compound, symmetry, case, method, remark, result, experimental value
BeSiP2, "Pna2_1, #33", (100) surface, r²SCAN, -, surface energy γ 1.28 J/m², -
TaPd4, "I4/m, #87", -, GGA-PBEsol, -, E_form -0.43 eV atom⁻¹, -
MnCd2In4Pb2, "C2/m, #12", -, r²SCAN, -, net spin moment 0.00 μ_B/atom, -
Fe2Al, "P-3m1, #164", -, r²SCAN, -, volumetric mass density 6.24 g cm⁻³; formation energy with respect to competing phases -27 meV atom⁻¹; N(EF) 0.37 per eV per atom, -
WO2, "P2_1, #4", -, "r2SCAN, harmonic", -, "lowest zone-centre optical mode frequency calculated with r2SCAN (negative if imaginary) 129 cm-1; maximum Γ-point phonon frequency ω_max (r²SCAN, no non-analytic term correction) 826 cm-1; lowest cell-doubling phonon frequency (r2SCAN, negative if imaginary) 78 cm-1; r2SCAN imaginary soft-mode frequency (most negative value, 0 if none) 0 cm-1; maximum phonon frequency (r2SCAN) 849 cm-1; first moment of the normalized r2SCAN phonon density of states 408 cm-1", -
SiO2, "C2, #5", (100) surface, r²SCAN, -, surface energy γ 1.86 J/m², "SiO2 (amorphous): mean surface energy 0.26 J/m² (296 K, total surface energy (enthalpy), heat of solution)"
CaTi2O5, "Pmmn, #59", (100) surface, r²SCAN, -, surface energy γ 0.85 J/m², -
half-Heusler NbCoSn, -, -, r²SCAN, -, cell volume per atom 17.4 Å³ per atom, volume 17.53 Å³/atom (diffraction)
Y2ScIrS6, "P2_1/c, #14", (110) surface, r²SCAN, -, surface energy γ 0.88 J/m², -
Li4CuAgSb2, P-4m2, gap: HSE06, "Meep, on r2SCAN+rVV10 with the gap of HSE06", -, mask ΔBF between two pitches 14.1 nm; contrast of the reticle's dense line/space pattern 92.3 %, -
HgBeTe2, "Pmc2_1, #26", -, r2SCAN+rVV10, -, E_form -0.28 eV atom⁻¹, -
Co6Ni8CuGa, "I4/mmm, #139", (111) surface, r²SCAN, -, WF 4.93 eV, -
Li3Mo2N4, "P-6m2, #187", -, r²SCAN, the magnetic order is undecided, maximum local moment m_max 0.14 μB; saturation magnetic polarisation Js 0.02 T; absolute spin polarisation at the Fermi level 23 %; FM stabilisation energy against the most favourable competing order 0.0 meV per magnetic atom, -
Lu2Ni2O7, "Fd-3m, #227", -, r2SCAN+U, -, E_form -2.22 eV atom⁻¹, -
Rb2ZnAlAs2Br, P3m1, -, r²SCAN, -, volumetric mass density 4.07 g cm⁻³; formation energy with respect to competing phases 81 meV atom⁻¹; E_coh 2.88 eV atom⁻¹, -
PdIn, P63/mmc, -, r2SCAN+rVV10, -, net spin moment 0.00 μ_B/atom, -